First-principles data

* SrCu2O4 [I41/a]: r2SCANh calculated band-gap energy 1.94 eV
* Li3 Sn4 Zn2 [No. 194]: DFT-r2SCAN calculated band-gap energy 0.00 eV
* As2 S1 Sb2 Te5 [No. 160]: DFT-HSE06 calculated band-gap energy 0.50 eV
* B3 AlP: GW (G0W0@r2SCAN) calculated band-gap energy 2.64 eV [experimental value: band gap = 2.45 eV (300 K, indirect absorption edge)]
* ordered In0.25Al0.75As [No. 121]: r2SCAN+rVV10 calculated band-gap energy 1.82 eV
* alpha-Ga2O3 [No. 167]: DFT-HSE06 calculated band-gap energy 4.64 eV [experimental value: band gap = 5.1 eV (α, corundum)]
* Se2 Te1 Zr1 [No. 14]: DFT-HSE06 calculated band-gap energy 1.08 eV
* CdIn3Sn2 [P4/mmm]: DFT-r2SCAN calculated band-gap energy 0.00 eV
* half-Heusler MgCuSb [F-43m]: DFT-HSE06 calculated band-gap energy 0.00 eV
* ScIn(OCN)2(OH)4 [P1]: DFT-HSE06 calculated band-gap energy 6.33 eV
* Sc1 Si1 Te3 [No. 148]: DFT-HSE06 calculated band-gap energy 1.32 eV
* Cs6ZnTl6Ge6 [Pa-3]: DFT-HSE06 calculated band-gap energy 0.78 eV
* B2 F8 Sn1 [No. 82]: HSE06+D3 calculated band-gap energy 6.86 eV
* Cs3GaO3 [P21/c], start: r²SCAN: GW (G0W0@r2SCAN) calculated band-gap energy 4.70 eV
* ordered Ga0.25Al0.75As [No. 215]: DFT-HSE06 calculated band-gap energy 1.93 eV [experimental value: Ga0.25Al0.75As (alloy, F-43m): band gap = 2.0 eV (300 K, indirect, Schottky barrier photoresponse)]
* ordered In0.2Al0.8P [No. 82]: DFT-HSE06 calculated band-gap energy 2.36 eV